Simulation summary

r2SCAN gives Mg2SiO4 in I-42d a shear modulus of 40.3 GPa, a Young's modulus of 98.7 GPa, a Poisson ratio of 0.22, a density of 3.02 g/cm³, a hydrostatic bulk modulus of 54.4 GPa and a universal anisotropy index of 1.3. Measurements on Mg2SiO4 (forsterite, Pnma) find a Young's modulus of 201.39 GPa and a Poisson's ratio of 0.242. Measurements on Mg2SiO4 (olivine, Pnma) find a shear modulus of 81.3 GPa (300 K), a density of 3.21 g/cm³ and a bulk modulus of 129 GPa (single crystal, Brillouin scattering).
r²SCAN+rVV10 gives YTe3 in Cmcm a shear modulus of 24.6 GPa, a Young's modulus of 62.6 GPa, a Poisson ratio of 0.27, a density of 6.53 g/cm³, a hydrostatic bulk modulus of 41.2 GPa and a universal anisotropy index of 2.0.
r2SCAN gives Tl2C2O4 in P21/c a shear modulus of 7.3 GPa, a Young's modulus of 19.4 GPa, a Poisson ratio of 0.32, a density of 6.40 g/cm³, a hydrostatic bulk modulus of 17.7 GPa and a universal anisotropy index of 1.8.
r2SCAN predicts that Sc5Hf3N8 in R-3m has a shear modulus of 182 GPa, a Young's modulus of 435 GPa, a Poisson ratio of 0.19, a density of 7.92 g/cm³, a hydrostatic bulk modulus of 237 GPa and a universal anisotropy index of 0.00.
r²SCAN+U predicts that NiMn4O8 in C2/m has a shear modulus of 61.6 GPa, a Young's modulus of 153 GPa, a Poisson ratio of 0.24, a density of 4.63 g/cm³, a hydrostatic bulk modulus of 88.7 GPa and a universal anisotropy index of 2.2.
r2SCAN gives MgRu2Ga2 in P4/mbm a shear modulus of 80.7 GPa, a Young's modulus of 208 GPa, a Poisson ratio of 0.29, a density of 8.27 g/cm³, a hydrostatic bulk modulus of 165 GPa and a universal anisotropy index of 0.37.
r2SCAN predicts that Hf2PdAg3 in P4mm has a shear modulus of 49.6 GPa, a Young's modulus of 133 GPa, a Poisson ratio of 0.34, a density of 12.1 g/cm³, a hydrostatic bulk modulus of 142 GPa and a universal anisotropy index of 3.7.
r²SCAN+U gives SrCaMnTiO6 in P21 a shear modulus of 104 GPa, a Young's modulus of 263 GPa, a Poisson ratio of 0.27, a density of 4.88 g/cm³, a hydrostatic bulk modulus of 190 GPa and a universal anisotropy index of 0.12.
r2SCAN gives CaC2O4 in C2/m a shear modulus of 14.1 GPa, a Young's modulus of 38.6 GPa, a Poisson ratio of 0.37, a density of 1.94 g/cm³, a hydrostatic bulk modulus of 45.9 GPa and a universal anisotropy index of 16.
r2SCAN predicts that Bi2Ga2Al2O9 in Pbam has a shear modulus of 67.6 GPa, a Young's modulus of 170 GPa, a Poisson ratio of 0.26, a density of 6.75 g/cm³, a hydrostatic bulk modulus of 116 GPa and a universal anisotropy index of 0.42.
r2SCAN gives Sc12ZnIn3 in P4/mmm a shear modulus of 40.7 GPa, a Young's modulus of 101 GPa, a Poisson ratio of 0.24, a density of 4.34 g/cm³, a hydrostatic bulk modulus of 64.0 GPa and a universal anisotropy index of 0.17.
r2SCAN gives CuAg2Ga8 in Immm a shear modulus of 17.5 GPa, a Young's modulus of 48.2 GPa, a Poisson ratio of 0.38, a density of 7.10 g/cm³, a hydrostatic bulk modulus of 65.4 GPa and a universal anisotropy index of 0.41.